PBEsol gives GePtSiTi (#31) a volume per atom of 15.1 Å3/atom.
r²SCAN predicts that TaRuCu4 (F-43m) has a volume per atom of 12.5 Å3/atom.
PET-OMat-S (machine-learned potential) gives FeMnNi₃Pd₂Pt (#6) (at 6 GPa) a volume per atom of 12.3 Å3/atom.
r²SCAN predicts that O₈U₃ (#63) has a volume per atom of 15.4 Å3/atom. Measurements on O8U3 (Cmcm) find a volume of 15.27 Å³/atom (diffraction).
r²SCAN+D3(BJ) gives CdSn3O4 (I4mm) (at 6 GPa) a volume per atom of 15.0 Å3/atom.
MACE-MPA-0 (machine-learned potential) predicts that α-Cd₃P₂ has a volume per atom of 24.6 Å3/atom. In experiments on Cd3P2 (Pn-3m), the volume is 22.25 Å³/atom (diffraction).
rVV10 predicts that C₈H₁₆N₂O₈S₂ (#2) (remark: doubtful: the cell isn't fully relaxed) has a volume per atom of 9.0 Å3/atom. In experiments on it, the volume is 9.32 Å³/atom (295 K, diffraction).
MACE-MPA-0 (machine-learned potential) gives PdNi3B2 (Fmm2) (-2% uniaxial strain along [100]) a volume per atom of 9.6 Å3/atom.
r²SCAN+D3(BJ) gives NbPt4Se8Te2 (P3m1) (at 1 GPa) a volume per atom of 21.8 Å3/atom.
PBEsol predicts that Ca₄Cu₃Zn (#25) has a volume per atom of 23.5 Å3/atom.
HSE06 gives Co₄Ga₃Zn (#166) a volume per atom of 11.4 Å3/atom.
PBEsol predicts that Ba3RuO5 (Immm) has a volume per atom of 16.2 Å3/atom.
PET-OMat-S (machine-learned potential) gives RuZn₅Zr (#123) a volume per atom of 17.2 Å3/atom.
HSE06 gives Ga₂LaNi₄Y (#187) a volume per atom of 17.2 Å3/atom.
PBEsol gives hexagonal BiK₃ (#194) a volume per atom of 44.1 Å3/atom. As measured, it has a volume of 45.17 Å³/atom (diffraction).
PBEsol gives Sr4Sn3Si (Pmm2) a volume per atom of 32.0 Å3/atom.
r²SCAN gives Cu₄GeSiTi₃ (#174) a volume per atom of 13.8 Å3/atom.
r²SCAN gives AuNi₄Sr (#187) a volume per atom of 15.7 Å3/atom.
r²SCAN predicts that In₃S₆Sc (#148) (-1% biaxial strain in the (10-10) plane) has a volume per atom of 21.8 Å3/atom.
r²SCAN predicts that Ga2Al4P3Sb3 (P-4m2) (P-4m2 order with 44% unlike pairs) has a volume per atom of 24.6 Å3/atom.
MACE-MPA-0 (machine-learned potential) predicts that AuIn₂Ti (#123) has a volume per atom of 19.5 Å3/atom.
PET-OMat-S (machine-learned potential) gives tetragonal Ba₂CaO₆Re a volume per atom of 15.2 Å3/atom. In experiments on it, the volume is 14.56 Å³/atom (diffraction).
AM05 gives TaTi2Si2C5 (P3m1) a volume per atom of 12.0 Å3/atom.
PBEsol predicts that AgPt₂Ru₃ (#8) (-0.5% biaxial strain in the (001) plane) has a volume per atom of 14.3 Å3/atom.